DFT results

Y₃Ir₂AgIn₃ (P31m), Pd substituting for Ir (Pd_Ir), 1 in 6 by LDA => density of states N(E) averaged over approximately EF ± 0.4 eV 0.600 states/eV per atom
Cu3PSe4 (Pmn21) by HSEsol => calculated max. energy gap near EF 1.013 eV, calculated ε(lowest unoccupied) − ε(highest occupied) 1.013 eV; vs measured: optical gap 1.4 eV (at room temperature, by diffuse reflectance, on a powder)
V₂RhPt (Cmmm) by LDA => density of states N(E) averaged over approximately EF ± 0.4 eV 0.919 states/eV per atom
Y₂PTe (R3̄m), As substituting for P (As_P), 7.69% As by r2SCAN => density of states N(E) averaged over approximately EF ± 0.4 eV 0.347 states/eV per atom
HfTi₂VO₈ (Cm) by HSE06 (remark: doubtful) => calculated max. energy gap near EF 2.704 eV
Sr2ZnSb2 (Ibam), Ge substituting for Sb, 1 in 12 by N12 (remark: doubtful: it includes the strain energy of another functional's geometry) => substitutional energy 1.3 eV
W₃ReSSe₇ (P1) by r2SCAN+rVV10 (remark: doubtful: the cell's symmetry or starting geometry may have kept it from a lower structure) => density of states N(E) averaged over approximately EF ± 0.4 eV 0.200 states/eV per atom
SrMoWS₆ (C2) by r2SCAN0 => calculated bandgap 2.0 eV
Sn₂Ge₅Si₅ (P4̄m2), neutral interstitial Cu (Cuᵢ), 48-atom cell by r2SCAN => largest displacement of a host atom 0.041 Å
SnSi3 (Pm), Pb substituting for Sn (site 3 of 3), 1 in 6 by TASK => density of states N(E) averaged over approximately EF ± 0.4 eV 0.102 states/eV per atom
WPd₂ (I4/mmm), neutral Pd-site vacancy (V_Pd), 27-atom cell by PBEsol => density of states N(E) averaged over approximately EF ± 0.4 eV 0.693 states/eV per atom
HfZr₃CN₃ (P4mm), neutral Zr-site vacancy (V_Zr) (next to 4 C and 2 N), 32-atom cell, from the pure elements by r2SCAN => formation energy 5.3 eV
Ca2TeF2 (I4/mmm), La substituting for Ca, 1 in 10 by vdW-DF-cx => total spin moment per cell 1 Bohr magnetons, maximum local spin moment 0.265 Bohr magnetons
PdNi₅ (P3̄m1) by LDA => density of states N(E) averaged over approximately EF ± 0.2 eV 1.757 states/eV per atom, spin polarization P close to the Fermi level -76.97 %, maximum local spin moment 0.686 Bohr magnetons
Ca3W2N6, (101) film, about 8 Å thick (on the ordered crystal's own axes), with As for the outermost N by r2SCAN => EA 4.2 eV
LiScTe₂ (Pnnm) by PBEsol => mean atomic volume 25 Å^3/atom
YAg₇Al₅ (C2), neutral Ag-on-Al antisite (Ag_Al) (site 3 of 3), 26-atom cell, from the pure elements by r2SCAN => formation energy 0.4 eV
Cu₂InSeS₂(0 1 0) slab (Cc), 17.4 Å film by PET-OMAD-S (machine-learned potential) => surface energy γ 0.5 J m-2
LaCu₂F₆(1 1 0) slab (C2/m), 7.4 Å film by HSE06 => magnetic moment 0.1 Bohr magnetons per atom
V₆AlFeN₂ (Amm2) by MACE-MPA-0 (machine-learned potential) => compression modulus 176 GPa
Ca₄Hf₄O₁₁ (Pm), Y substituting for Hf (Y_Hf) (6-fold site), 1 in 8 by HSE06 (remark: doubtful: two programs disagree under PBEsol) => substitutional energy -0.2 eV
Mg2NiAl3 (P63/mmc), neutral Al vacancy, 36-atom cell by BEEF-vdW => density of states N(E) averaged over approximately EF ± 0.4 eV 0.337 states/eV per atom
AuIn₄Sb (R3̄m) by r2SCAN => mean atomic volume 27 Å^3/atom
Hg7ZnTe8 (Amm2), Au substituting for Hg (site 2 of 4), 1 in 14 by HSE06 => substitutional energy 0.9 eV